CsRbLi2S2 (P4mm) by r²SCAN+D3(BJ)-ATM -> static dielectric constant κ 8
Ag2Al2STeSe2 (C2), +1% biaxial strain in the (001) plane, other dimensions held by DFT-PBEsol (remark: doubtful) -> static dielectric constant κ 10
CdBeSSe (Pmn21), +2.4% biaxial strain in the (001) plane by DFT-PBEsol -> static dielectric constant κ 10
post-perovskite MgGeO3 (Cmcm), +2.25% uniaxial strain along [010], other dimensions held by DFT-PBEsol -> static dielectric constant κ 26 [expt.: unstrained MgGeO3 (Pbca): static permittivity 6.8 (polycrystal, microwave dielectric measurement)]
Mg2Zn2S3Se (Pm), +1.6% uniaxial strain along [010], other dimensions held by DFT-PBEsol -> static dielectric constant κ 8
Sr2BiSbO6 (R-3) by r²SCAN+D4 -> static dielectric constant κ 29
Na2LaBiTeS3 (Pm), +0.5% uniaxial strain along [001] by DFT (r2SCAN) -> static dielectric constant κ 27
Zn2SiO4-III, +1% biaxial strain in the (010) plane, other dimensions held by DFT (r2SCAN) -> static dielectric constant κ 6 [expt.: unstrained Zn2SiO4 (R-3): static permittivity 6.6 (polycrystal, millimetre-wave dielectric measurement)]
Fr2Cs6Te3Se (Fmm2) by DFT-PBEsol -> static dielectric constant κ 7
BaPBiO6 (P312), on the lattice of BaVBiO6 by DFT-PBEsol (remark: doubtful) -> static dielectric constant κ 16
CsK3Au2Bi2 (Pm) by DFT (r2SCAN) (remark: doubtful) -> static dielectric constant κ 14
MgGa2SeSTe2 (P1) by DFT-PBEsol -> static dielectric constant κ 11
scheelite-type ScVO4 (I41/a), -1.5% biaxial strain in the (001) plane by r²SCAN+D3(BJ) -> static dielectric constant κ 20
delafossite CuGaO2 (R-3m), at 2.5 GPa by DFT-PBEsol -> static dielectric constant κ 10
BaBiAsB2O7 (R3) by r²SCAN+D3(BJ)-ATM -> static dielectric constant κ 12
HfTiGe2O8 (I-4) by DFT-PBEsol -> static dielectric constant κ 25
K2Na3H5 (C2/m) by DFT-PBEsol -> static dielectric constant κ 9
rhombohedral perovskite LaGaO3, +3.6% uniaxial strain along [1-100], other dimensions held by DFT (r2SCAN) -> static dielectric constant κ 37 [expt.: unstrained LaGaO3 (perovskite, Pnma): static permittivity 25 (298 K)]
FrCs3At4 (Im-3m) by r²SCAN+D3(BJ)-ATM -> static dielectric constant κ 7
NaTaO2 (P63/mmc) by DFT (LDA) -> static dielectric constant κ 10
Na2BeGeSeS3 (P1) by DFT (r2SCAN) -> static dielectric constant κ 9
CsK2AsO4 (I-42m) by r²SCAN+D4 -> static dielectric constant κ 10
LaSc5O9 (Cm), -0.8% uniaxial strain along [010] by DFT-PBEsol -> static dielectric constant κ 24
SrGeTe2 (R-3m) by DFT-PBEsol -> static dielectric constant κ 39